Within r²SCAN, SiC4 in Pn-3m is found to have an energy of formation of 0.82 eV per atom. Within r²SCAN, Mn2AlHfSiN5 in P2_1 is found to have an energy of formation of -1.20 eV per atom. TaWC in P31m was studied in r²SCAN, where its energy of formation equals -0.38 eV per atom. ZnSi8P in P-3m1 was studied in r²SCAN, where its energy of formation equals -0.05 eV per atom. Within r2SCAN+rVV10, Cs2AgNbSe4 in Fddd is found to have an energy of formation of -1.12 eV per atom. Within r²SCAN, HfZn5 in F-43m is found to have an energy of formation of 0.01 eV per atom. Within r²SCAN, Fe3Rh2 in I4/mmm is found to have an energy of formation of -0.21 eV per atom. Within r2SCANh, Zn3Si2As6H4 in I-42d is found to have an energy of formation of -0.16 eV per atom. Within r²SCAN, Zr6N7 in R-3 is found to have an energy of formation of -1.87 eV per atom. CaWO4 in C2/m was studied in r²SCAN, where its energy of formation equals -2.80 eV per atom. Experiment gives CaWO4 (I41/a) a formation enthalpy of -1645.2 kJ/mol (single crystal, 298 K). Within HSE, SrGeN2 in P2_1/c is found to have an energy of formation of -0.56 eV per atom. Within r2SCAN+rVV10, ZrIrSb in F-43m is found to have an energy of formation of -1.09 eV per atom. CsKMgCl4 in Pnma was studied in r²SCAN, where its energy of formation equals -2.22 eV per atom. Within r2SCAN+rVV10, Y6Bi5Te7 in Pccm is found to have an energy of formation of -1.24 eV per atom. Within r2SCAN+U, Y2Cu2O5 in Pnma is found to have an energy of formation of -2.51 eV per atom. Measurements on Y2Cu2O5 (Pna21) find a formation enthalpy of -2210 kJ/mol (powder, 298.15 K). BaSr3Ti4O12 in I4mm was studied in r²SCAN, where its energy of formation equals -3.44 eV per atom. Pt4Ge3Bi2Te3 in R3 was studied in r2SCAN+rVV10, where its energy of formation equals -0.38 eV per atom. BaCu2O4 in Cmmm was studied in r2SCAN+rVV10, where its energy of formation equals -1.47 eV per atom. LiCaAlBi2 in P2/m was studied in HSE, where its energy of formation equals -0.56 eV per atom. Within r²SCAN, RbZnIn2P3 in Ama2 is found to have an energy of formation of -0.43 eV per atom. FeCoPd2 in P4/mmm was studied in r²SCAN, where its energy of formation equals -0.03 eV per atom. ErCuO2 in P63/mmc was studied in r2SCAN+U, where its energy of formation equals -2.73 eV per atom. Zr3Al2 in P4/mbm was studied in r²SCAN, where its energy of formation equals -0.44 eV per atom. In the lab, Zr3Al2 (tetragonal Zr3Al2 type (tP20), P42/mnm) shows a formation enthalpy of -245 kJ/mol (298 K, solution calorimetry in liquid Al). TiCdAl38Sb40 in P-4 was studied in r2SCAN+rVV10, where its energy of formation equals -0.21 eV per atom.